First-principles data

Q: What does LDA give for Cs2AgYF6 (cesium silver yttrium fluoride) (#225)?
A: The mean atomic volume is 18.1 Å^3/atom.

Q: What does MACE-MPA-0 (machine-learned potential) give for HfZrO4 (C2/m) (-0.5% biaxial strain in the (010) plane)?
A: The mean atomic volume is 11.1 Å^3/atom.

Q: What does PBE give for AgLaO2 (silver lanthanum oxide) (#141)?
A: The mean atomic volume is 17.1 Å^3/atom.

Q: What does MS2 give for Nb (niobium)?
A: The mean atomic volume is 17.8 Å^3/atom.
As measured, it has a volume of 18.56 Å³/atom (diffraction).